Simulation summary

Crystal  Symmetry  System  expt.  Functional  Remark  Result
barium zirconium nitride (BaZr2N3)  No. 164  (01-13) surface plane  -  DFT (r2SCAN)  -  surface energy per unit area 1.0 J m⁻²
Ni2MnIn intermetallic  No. 225  -  saturation moment per atom = 1.028 μB (5 K, SQUID magnetometry)  DFT (r2SCAN)  -  magnetic moment per atom 1.2 μB per atom
lutetium bismuth oxide (LuBi3O6)  No. 11  -  -  r²SCAN+U  -  ΔH_f -1.9 eV per atom
ZnSnAsP  No. 24  -  -  r²SCAN+rVV10  -  magnetic moment per atom 0.0 μB per atom
TlMg3Zn8Te12  P1  (010) surface  -  DFT (r2SCAN)  -  surface energy per unit area 0.3 J m⁻²
barium gallium oxide (BaGa4O7)  No. 176  -  -  a search for surface states (r²SCAN)  may differ on a face or cut of like energy  theoretical total extent of surface states into the band gap 0.37 eV; theoretical intrusion of filled surface bands into the bulk gap 0.31 eV; theoretical extent of unoccupied surface states into the band gap 0.05 eV
PbTe  P63/mmc  -  PbTe (Fm-3m): formation enthalpy = -70.6 kJ/mol (at 298 K)  r²SCAN+rVV10  -  ΔH_f -0.3 eV per atom
SrFe2As2  I4/mmm  -  -  DFT (r2SCAN)  -  magnetic moment per atom 0.0 μB per atom
(001)-oriented Zr2TaCN2 surface  No. 139  -  -  the study of adsorption in HSE06+D4 (starting from r²SCAN's structures)  -  adsorption energy ΔE_H calculated with HSE06+D4 -0.01 eV
lanthanum tungsten oxide (La2WO6)  No. 142  -  La2WO6 (phase not stated): formation enthalpy = -2807 kJ/mol  DFT (r2SCAN)  -  ΔH_f -3.3 eV per atom
ScGaS3  C2/c  -  -  DFT (r2SCAN)  -  cell volume per atom 21 A^3/atom
LiMg14Ni4TcO20  P21/m  -  -  r²SCAN+U  -  theoretical density 4.47 g/cm3; decomposition energy ΔE_d (compound minus competing phases) 37 meV per atom
lutetium zirconium nitride (Lu7Zr8N16)  No. 166  face: (0 0 1)  -  DFT (r2SCAN)  -  surface energy of the most stable (001) termination 0.48 J m⁻²; work function Φ of the (001) surface (lowest-energy termination) 6.43 eV
thallium tantalum oxide (Tl2Ta4O11)  No. 20  -  -  DFT (r2SCAN)  -  shear modulus G 62 GPa; elastic modulus 167 GPa
yttrium silver aluminum oxide (Y23AgAl8O48)  No. 1  -  -  DFT (r2SCAN)  -  cell volume per atom 13 A^3/atom
BaSi2S5  No. 122  point defect Ag_Ba  -  the study of a defect (r²SCAN, against HSE06's band edges)  -  defect formation energy at mid-gap under the most favorable growth conditions 0.41 eV
YSF  P213  -  -  r²SCAN+rVV10  -  shear modulus G 38 GPa; elastic modulus 100 GPa
NiPt3Si4  P21/m  (10-2) surface, no spin  -  DFT (r2SCAN)  -  surface energy per unit area 1.5 J m⁻²
NaLi5Ga7AlSb2Te12  P1  -  -  hybrid DFT (HSE06)  -  theoretical bandgap energy 2.0 eV
scandium titanium nitride (ScTi4N6)  No. 63  (130) surface plane  -  DFT (r2SCAN)  -  surface energy per unit area 1.6 J m⁻²
(001)-oriented RaBa3SrO(O2)4 surface  No. 107  -  -  DFT (r2SCAN)  -  ionization potential (semilocal DFT) 4.27 eV; electron affinity (semilocal DFT) 1.88 eV
Ba2HfTi4O7N2  No. 139  -  -  DFT (r2SCAN)  -  ΔH_f -3.0 eV per atom
radium sulfide (Ra2S)  No. 164  (0001) surface plane  -  r²SCAN+D4  -  surface energy per unit area 0.3 J m⁻²
ilmenite-type MgGeO3  R-3  -  MgGeO3 (Pbca): optical gap = 5.68 eV (polycrystal, 295 K, diffuse reflectance)  hybrid DFT (HSE06)  -  theoretical direct band gap 6.10 eV
PbSe  Cmcm  -  PbSe (phase not stated): band gap = 0.26 eV (298 K, direct, at L, optical absorption)  hybrid DFT (HSE06)  -  theoretical bandgap energy 1.2 eV
La2C2As  No. 65  -  -  DFT (r2SCAN)  -  shear modulus G 35 GPa; elastic modulus 90 GPa
zircon-type HfSiO4  -  -  Young's modulus = 297 GPa (powder, nanoindentation)  DFT (PBEsol)  -  shear modulus G 108 GPa; elastic modulus 280 GPa
2H-VSe2  -  -  -  r²SCAN+D4  -  theoretical density 5.58 g/cm3
bismuth chromium oxide (Bi2Cr3O12)  No. 15  -  -  hybrid DFT (HSE06)  -  theoretical direct band gap 2.74 eV; theoretical energy gap including spin-orbit interaction 2.45 eV
CsFeSi2O6  No. 1  -  -  r²SCAN+U  -  theoretical density 3.41 g/cm3
strontium lanthanum titanium oxide (Sr3LaTi4O12)  No. 204  -  -  DFT (r2SCAN)  -  theoretical density 5.43 g/cm3; decomposition energy ΔE_d (compound minus competing phases) 1 meV per atom; atomisation energy per atom 6.60 eV per atom; density of states at the Fermi level 0.21 per eV per atom
rubidium tin phosphide (RbSnP)  No. 186  -  -  hybrid DFT (HSE06)  -  theoretical bandgap energy 1.2 eV